Calculated properties

At the DFT (LDA) level, InAl2As3 (P3m1) shows a lattice parameter a of 4.073 Å and a cell parameter along the c axis of 9.983 Å.
According to r2SCAN+D4, Cd₂ZnS₃(100) surface (C2, monoclinic) (12.0 Å thick film) has an EA of 4.1 eV.
At the DFT (PBEsol) level, ferroelectric lithium metatantalate (R3c, rhombohedral) shows a bulk modulus K of 131 GPa. When it is measured, the bulk modulus is 124.6 GPa (single crystal, 298 K, constant E, Reuss value from measured single-crystal elastic constants).
According to PBE+D3(BJ), ordered BiSbS₀.₅Se₂.₅ (Pm, monoclinic) has a heat of formation of -0.3 eV per atom.
At the DFT (PBE) level, CuZnAl₄(100) surface (I422, tetragonal) (9.3 Å thick film) shows a mean nearest-neighbour distance of 2.523 Å, an extent of the slab's atomic coordinates along the surface normal of 7.365 Å and a smallest interatomic separation of 2.463 Å.
According to DFT (PBEsol), the (11-20) surface of Y2CH2 (P-3m1) (3.6 Å film) has an E_surf of 1.3 J/m^2.
At the DFT (PBEsol) level, Ga₂CS(11-20) surface (R3m, rhombohedral) (5.3 Å thick film) shows a mean nearest-neighbour distance of 2.057 Å, an extent of the slab's atomic coordinates along the surface normal of 3.876 Å and a smallest interatomic separation of 1.926 Å.
According to DFT (r2SCAN), Sc₂AlN₃(100) surface (C2/m, monoclinic) (4.6 Å thick film) (remark: doubtful: it includes the strain energy of another functional's geometry) has an E_surf of 3.4 J/m^2.
According to DFT (LDA), SrPdZnSi₂ (I-4m2, tetragonal) has a mean density of states in a window of roughly ±0.2 eV centred on E_F of 0.324 states/eV per atom.
At the PET-OMat-S+D3(BJ) (machine-learned potential) level, Sn₃SSe₅ (R3, rhombohedral) shows a bulk modulus K of 38 GPa.
According to MACE-MPA-0 (machine-learned potential), BeCdO2 (Pmn21) has a VRH shear modulus G of 63.56 GPa and a modulus of elasticity (Hill average) of 164.7 GPa.
At the DFT (PBEsol) level, ScTaGa2As2 (F222) shows a heat of formation of -0.5 eV per atom.
According to PBEsol+D3(BJ), sodium magnesium trifluoride(001) surface (Pnma, orthorhombic) (8.0 Å thick film) has an EA of 2.1 eV.
According to MACE-MPA-0+D3(BJ) (machine-learned potential), ordered GaTe₀.₅Se₀.₂₅S₀.₂₅ (P3m1, trigonal) has a heat of formation of -0.5 eV per atom.
At the DFT (PBEsol) level, Ta₄V (Fmmm, orthorhombic) shows a mean density of states in a window of roughly ±0.2 eV centred on E_F of 1.353 states/eV per atom.
At the SevenNet-0+D3(BJ) (machine-learned potential) level, HfSnCl₈ (P2, monoclinic) shows a heat of formation of -1.6 eV per atom.
According to DFT (PBEsol), a neutral vanadium vacancy defect (site 2 of 2) in YInV₂O₈ (I-4, tetragonal) (24-atom supercell) has a computed HOMO-LUMO energy gap ΔE_HL of 0.000 eV.
According to DFT (PBE), the (001) surface of rock-salt TaC (Fm-3m) (17.9 Å film) has an E_surf of 1.6 J/m^2. In the lab, TaC (phase not stated) shows a mean surface energy of 1.29 J/m² (1373 K).
According to DFT (r2SCAN), orthorhombic palladium monogermanide(010) surface (3.6 Å thick film) has a computed energy gap of 0.0 eV.
At the hybrid DFT (HSE06) level, a sheet of SiGe3H (with Br for the outermost H) shows an EA of 4.8 eV.
According to PET-OMat-S (machine-learned potential), the (11-20) surface of GaAlAsSb (P3m1) (4.1 Å film) has an E_surf of 0.4 J/m^2.
At the DFT (PBEsol) level, FeCo4 (I4/mmm) shows a second-order elastic constant C13 of 183.0 GPa, a second-order elastic constant C33 of 318.5 GPa, a second-order elastic constant C44 of 135.8 GPa, a highest spin magnetic moment among all atomic sites of 2.431 Bohr magnetons, a ν_H of 0.305 and a v_L (polycrystal) of 6.239 km/s.
According to hybrid DFT (HSE06), a gallium substitutional on carbon (2-fold site) in rhombohedral tetraboron carbide (1 out of 12) (remark: doubtful) has a computed widest band gap in the vicinity of the Fermi level of 0.812 eV, a M_tot per cell of 0.000 Bohr magnetons and a highest spin magnetic moment among all atomic sites of 0.000 Bohr magnetons. In the lab, undoped B4C (rhombohedral, R-3m) shows a band gap of 2.1 eV (298 K, listed as direct).
According to r2SCAN+D3(BJ), an ultrathin sheet of 3R-tantalum disulphide (R3m, rhombohedral) (1 ML) has an E_vac − E_F of 6.1 eV. Experimentally, TaS2 (P63/mmc) has a work function of 5.6 eV.